Benchmark for Rb2EuGaSi4O12 (C2/c)

### Volume
| source | value | notes |
|---|---|---|
| experiment | 15.45 Å³/atom | 293 K, diffraction |
| DFT (r2SCAN) | 15.52 Å³/atom | calculated |